Simulation summary

* In2B5Sb7 in R3m: HSE calculated Eg 0.00 eV
* HfRhPtMg in I-4m2: optB86b-vdW ΔEf -0.92 eV/atom
* BaMgCO3F2 in P6_3/m: r²SCAN (remark: doubtful) mh* (harmonic average over directions) 5.664 m_e
* LiCuGa2O4 in P-6m2: r²SCAN electron band mass 0.39 m_e
* ZnPbF6 in R-3: GGA-PBEsol lowest zone-centre optic mode frequency (negative when imaginary) -138.8 cm^-1
* Sn2Ge3S2Se3 in R3m, -1.5% uniaxial strain along [0001]: MACE-MPA-0 (machine-learned potential) elastic strain energy 0.169 meV per atom, uniaxial stress (+ tensile, − compressive) -0.136 GPa
* chalcopyrite ZnSiAs2 in I-42d, at 1.5 GPa: r²SCAN relative change in volume ΔV/V0 -1.847 %
* W3NbC2N2 in Pmm2: HSE calculated Eg 0.00 eV
* LaNb2Ru3 in P4/mmm: vdW-DF3-opt2 DOS near EF (about ±0.2 eV) 0.688 states/eV per atom
* SrRu2O6 in P-31m, -3% biaxial strain in the (0001) plane: r²SCAN (remark: without LO-TO splitting) highest phonon wavenumber at q = 0 (without LO–TO splitting) 652 cm^-1; vs experiment: unstrained SrRu2O6 (layered hexagonal, Ru honeycomb, P-31m): highest zone-centre phonon = 632.5 cm⁻¹ (powder, 300 K, polarized Raman)
* AgAlSiSe4 in I-4, +2% uniaxial strain along [001], other dimensions held: r²SCAN static k value 8.5
* VWCr2 in Fm-3m: HSE DOS near EF (about ±0.2 eV) 0.475 states/eV per atom, ⟨vF⟩ 6.273 10⁵ m/s
* Mg2Si in Fm-3m, -2% biaxial strain in the (111) plane: LAK volume 20.3 Å3/atom; vs experiment: unstrained Mg2Si (Fm-3m): volume = 21.34 Å³/atom (diffraction)
* Au3AlGa2O6 in C2/m, on the lattice of Ag3AlGa2O6: GGA-PBEsol (remark: without LO-TO splitting) highest phonon wavenumber at q = 0 (without LO–TO splitting) 671 cm^-1
* Na4RaP2 in R-3m, -2% uniaxial strain along [1-100]: PET-MAD-S 1.6+D3(BJ) (machine-learned potential) (remark: without LO-TO splitting) highest phonon wavenumber at q = 0 (without LO–TO splitting) 270 cm^-1
* SiGe9 in I-4m2, -1.6% uniaxial strain along [110]: GGA-PBEsol volume 22.3 Å3/atom
* LaY5Sc2O12 in P1: r²SCAN (remark: doubtful) mh* (harmonic average over directions) 2.236 m_e
* Au2Ga2Te3Se in C2: GGA-PBEsol elastic Debye temperature θD 181.5 K
* TiTaW6 in Amm2: SG4 ΔEf -0.07 eV/atom
* Co2NiAl in P4/mmm: GGA-PBEsol lowest zone-centre optic mode frequency (negative when imaginary) 187.9 cm^-1
* AgHf2Ti in P4/mmm: HISS elastic Debye temperature θD 299.9 K
* CsMgSbBr6 in P312, at 1.5 GPa: GGA-PBEsol mean clamped-ion dielectric constant 3.810, polarization-averaged long-wavelength refractive index 1.952, extraordinary minus ordinary refractive index -0.165
* Nb3Pd2 in I4/mmm: GGA-PBEsol DOS near EF (about ±0.2 eV) 0.744 states/eV per atom, elastic stiffness constant C11 354.8 GPa, elastic stiffness constant C12 119.3 GPa, elastic stiffness constant C13 140.6 GPa, elastic stiffness constant C33 356.6 GPa, elastic stiffness constant C44 82.26 GPa
* Sc2InY3N6 in P-3m1: PET-OMAD-S+D3(BJ) (machine-learned potential) polycrystalline shear modulus in the Voigt-Reuss-Hill approximation 119.0 GPa, Hill-averaged Young's modulus 293.6 GPa, elastic stiffness constant C11 351.5 GPa, elastic stiffness constant C12 103.0 GPa, elastic stiffness constant C13 100.4 GPa, elastic stiffness constant C33 344.0 GPa